Cd2MgSe3 (Cmc21), -1% (001) biaxial strain
functional: DFT-PBEsol
calculated VBM–CBM gap: 1.20 eV

Sn2VTa (I4mm), at 3 GPa
functional: DFT-PBEsol
remark: without LO-TO splitting
highest Γ-point phonon frequency: 230 cm^-1

SnPbO3 (R-3), at 9 GPa
functional: DFT-r2SCAN
remark: without LO-TO splitting
highest Γ-point phonon frequency: 663 cm^-1

half-Heusler CoVSb, at 2.5 GPa
functional: MACE-MPA-0 (machine-learned potential)
V/N: 16.1 Å^3/atom

InVO4 (Pnc2)
functional: DFT-HSE06
remark: doubtful: it includes the strain energy of another functional's geometry
total-energy difference E − E_Cmcm: 96.19 meV per atom

Ir7Ag (P4/mmm), -1.5% (110) biaxial strain
functional: DFT-r2SCAN
lowest optical phonon frequency at Γ (imaginary shown as negative): 51.60 cm^-1

Tl3NbO4 (Imm2), at 2 GPa
functional: MACE-MPA-0 (machine-learned potential)
V/N: 22.1 Å^3/atom

LaKSSe (R3m)
functional: PET-OMat-S (machine-learned potential)
K0: 34 GPa

GeTe2 (I-42d)
functional: DFT-PBEsol
V/N: 31.8 Å^3/atom

Cs2TiBr6 (Fm-3m)
functional: DFT-r2SCAN
ΔHf: -1.89 eV/atom
measured: formation enthalpy = -1553 kJ/mol

Mg3Cd2O5 (I4/mmm)
functional: HSE12
calculated direct band gap: 3.393 eV

In2Al2PAs3 (P3m1)
functional: DFT-HSE06
calculated VBM–CBM gap: 1.27 eV

Zn6S2Te3Se (P1)
functional: optB86b-vdW
calculated direct band gap: 1.125 eV

HgAg2SiTeSe3 (Pmn21)
functional: DFT-PBEsol
calculated VBM–CBM gap: 0.00 eV

RhLiS2 (P-3m1)
functional: DFT-r2SCAN
V/N: 15.7 Å^3/atom

In2Ga3P5 (I-4m2)
functional: optB88-vdW
calculated direct band gap: 0.947 eV
measured: Ga0.6In0.4P (alloy, F-43m): optical gap = 1.85 eV (continuous film 3-3.5 nm thick on GaP(111), made by In ion implantation and annealing, optical absorption edge extrapolation)

Cu2ScYO2Te2 (P4mm)
functional: MACE-MPA-0 (machine-learned potential)
V/N: 18.3 Å^3/atom

C5Ge4Si3 (P3m1)
functional: sX-LDA
calculated VBM–CBM gap: 0.00 eV

hexagonal Gd2O3, shear strain of +1.12% between the [1-100] and [0001] directions
functional: rigid-ion Morse (force field)
remark: without LO-TO splitting
highest Γ-point phonon frequency: 497 cm^-1
measured: unstrained Gd2O3 (Ia-3): highest zone-centre phonon = 569 cm⁻¹ (powder, Raman)

Tl2MgSiSe4 (I-42m)
functional: DFT-HSE06
electron effective mass: 0.30 mₑ

AuTa3 (Cmmm)
functional: HSEsol
average DOS within approximately ±0.2 eV of the Fermi level: 0.593 states/eV per atom
average Fermi velocity: 4.621 10⁵ m/s

CaLa2Ga3 (P4/mmm), -2.4% uniaxial strain along [001]
functional: DFT-r2SCAN
average DOS within approximately ±0.2 eV of the Fermi level: 0.614 states/eV per atom
E_strain: 1.557 meV per atom
uniaxial tensile stress (negative in compression): -1.100 GPa

Sn4Ge7C (P3m1)
functional: SOGGA
average DOS within approximately ±0.4 eV of the Fermi level: 0.236 states/eV per atom

FeSi (Pm-3m)
functional: DFT-PBEsol
V/N: 10.2 Å^3/atom